Computed values

CuAlCr2Se4 (I-4)
functional: r2SCAN+rVV10
volume: 22.6 Å³ per atom

Ba2MgMnO6 (Fm-3m, no. 225)
functional: GGA-PBE
density: 5.88 g/cm³
energy above competing phases: 159 meV/atom
cohesive energy: 4.97 eV/atom
states at Fermi level: 0.57 per eV per atom

MgBe4TeSe4 (I-4)
functional: HSEsol
theoretical band gap: 3.24 eV

BaVN2Br (C2221)
functional: r2SCAN+rVV10
energy of formation: -1.53 eV per atom

NiFe4S4 (Cmcm, no. 63)
functional: r2SCAN+rVV10
volume: 16.7 Å³ per atom

NiFeSe2 (Pmma, no. 51)
functional: r2SCAN+rVV10
net moment: 0.00 μB per atom

NaSbBr6 (R-3, no. 148)
functional: r2SCAN+rVV10
volume: 30.7 Å³ per atom

Ag2Se (Pnma, no. 62)
functional: HSE06 hybrid DFT
theoretical least direct gap: 0.32 eV
measured: Ag2Se (P212121): band gap = 0.08 eV (293 K)

SbSBr (P3m1, no. 156)
functional: r2SCAN+D4
energy of formation: -0.42 eV per atom

MnUO4 (R-3m, no. 166)
functional: r2SCAN+U
volume: 11.9 Å³ per atom
measured: MnUO4 (Imma): volume = 13.06 Å³/atom (diffraction)

ZrReSi (I4/mmm)
functional: GGA-PBE
energy of formation: -0.59 eV per atom

h-Fe3O4 (Cmcm, no. 63)
functional: r2SCAN meta-GGA
volume: 9.6 Å³ per atom
measured: Fe3O4 (Fd-3m): volume = 10.58 Å³/atom (293 K, diffraction)

BeCN2 (Pmc21)
functional: r2SCAN meta-GGA
energy of formation: -0.41 eV per atom

La2MnNi9 (Cmmm)
functional: r2SCAN meta-GGA
largest atomic moment: 3.59 μB
magnetisation: 0.44 T
size of the spin polarisation at Fermi level: 51 %
lead of parallel spins over the best other order: 23.1 meV per magnetic atom

SrTeO3 (R3m, no. 160)
functional: HSE06 hybrid DFT
theoretical least direct gap: 2.31 eV

KCu4MgV3O13 (P21/m)
functional: r2SCAN meta-GGA
density: 4.28 g/cm³
energy above competing phases: 12 meV/atom
cohesive energy: 5.09 eV/atom

Na4SiSe4 (P-421c)
functional: r2SCAN meta-GGA
density: 3.17 g/cm³
cohesive energy: 3.25 eV/atom

CsCl-type TiBe
functional: r2SCAN meta-GGA
theoretical band gap: 0.00 eV

LuYS3 (Pnma)
functional: r2SCAN meta-GGA
energy of formation: -2.34 eV per atom

Mn2BeB2 (Cmcm, no. 63)
functional: r2SCAN meta-GGA
volume: 8.6 Å³ per atom

MgBe2As2 (P-3m1, no. 164)
functional: GGA-PBE
net moment: 0.00 μB per atom

Hf4Os3Ir2Sb4 (P-43m, no. 215)
functional: GGA-PBE
theoretical band gap: 0.06 eV

KNbWO6 (P3, no. 143), NM calculation
functional: r2SCAN meta-GGA
density: 4.86 g/cm³
cohesive energy: 6.15 eV/atom

CsCdSbTe2S (Cmc2_1, no. 36)
functional: r2SCAN meta-GGA
net moment: 0.00 μB per atom